Simulation summary

At the PBEsol+SOC level, U2NBiSe2 (space group #115) shows a calculated band gap of 0.00 eV.
According to BEEF-vdW, TaMo3S7Se (space group #8) has a calculated band gap of 0.00 eV.
According to HSE06+D3(BJ), C12H16Cl2AuN4O2 (space group #2) (remark: doubtful: a missing or small moment may come from starting with too little spin, or none) has a calculated band gap of 0.00 eV.
According to DFT (PBEsol), cobalt gallium germanide (Co2Ga2Ge) (space group #164) (biaxially strained by -1% in the (0001) plane) has a calculated band gap of 0.00 eV.
According to hybrid DFT (HSE06), ZrNbZn6 intermetallic (space group #65) (P4/mmm-ordered) has a calculated band gap of 0.00 eV.
According to HSE12s, ordered MgIn0.75Ga0.25 (space group #123) has a calculated band gap of 0.00 eV.
At the r2SCAN-L level, LiY2Cu2 intermetallic (space group #127) shows a calculated band gap of 0.00 eV.
According to PBEsol+SOC, UCo4Sn intermetallic (space group #216) (+1.5% strain along the [111] axis, no transverse cell relaxation) has a calculated band gap of 0.00 eV.
At the DFT (r2SCAN) level, CoPtAl2 intermetallic (space group #4) (-0.75% axial strain in the [100] direction) shows a calculated band gap of 0.00 eV.
At the HSE06+D3(BJ) level, CBr4 phase II (6 GPa) shows a calculated band gap of 3.55 eV.
According to PBEsol+D3, BaSi7P10 (space group #1) ((001) in-plane biaxial strain of +1.6%, no out-of-plane cell relaxation) has a calculated band gap of 0.74 eV.
At the DD-r2SCANH level, CH4N2Se (space group #18) shows a calculated band gap of 5.42 eV.
At the DD-r2SCANH level, strontium palladium bromide (SrPdBr6) (space group #148) (+2% axial strain in the [1-100] direction) shows a calculated band gap of 2.04 eV.
According to DFT (PBEsol), silver aluminum selenide (AgAlSe2) (space group #140) (constrained to the NaAlSe2 lattice) has a calculated band gap of 0.00 eV. Experimentally, unstrained AgAlSe2 (I-42d) has a band gap of 2.7 eV (powder, diffuse reflectance).
At the TM level, MoPd5 (space group Cmmm) shows a calculated band gap of 0.00 eV.
At the hybrid DFT (HSE06) level, anosovite-type Ta3N5 (shear strain of +4.5% between the [001] and [010] directions) shows a calculated band gap of 2.21 eV.
At the PBE0 level, Ba2Al2O5 (space group P4/mmm) shows a calculated band gap of 3.40 eV.
At the PBE0 level, C8H8N18O8 (space group #2) (biaxially strained by +1% in the (001) plane) shows a calculated band gap of 3.69 eV.
At the DFT (r2SCAN) level, Ta3Rh5 intermetallic (space group #65) (biaxially strained by +1.2% in the (010) plane) shows a calculated band gap of 0.00 eV.
At the DD-r2SCANH level, tin sulfide (SnS2) (space group #227) (shear strain of +2.4% between the [001] and [110] directions) shows a calculated band gap of 2.33 eV. Experimentally, unstrained SnS2 (2H, P-3m1) has a band gap of 2.2 eV (indirect).
At the HSE12 level, LaCuPb intermetallic (space group #186) (constrained to the DyCuPb lattice) shows a calculated band gap of 0.00 eV.
At the hybrid DFT (HSE06) level, Mg2AlSbN4 (space group #31) (-0.75% axial strain in the [001] direction) shows a calculated band gap of 3.16 eV.
According to revM06, MgAg2GeTe4 (space group #121) has a calculated band gap of 2.22 eV.
At the SCAN+rVV10 level, B2 IrAl (space group #221) (biaxially strained by +1.5% in the (111) plane) shows a calculated band gap of 0.00 eV.